Crystal  Space group  System  Method  Calculated bandgap [eV]  observed
SnSeS  P-3m1  2 + 2 superlattice  HSE06+D3  1.38  SnSeS (alloy, P-3m1): band gap 1.59 eV (nanostructure, diffuse reflectance)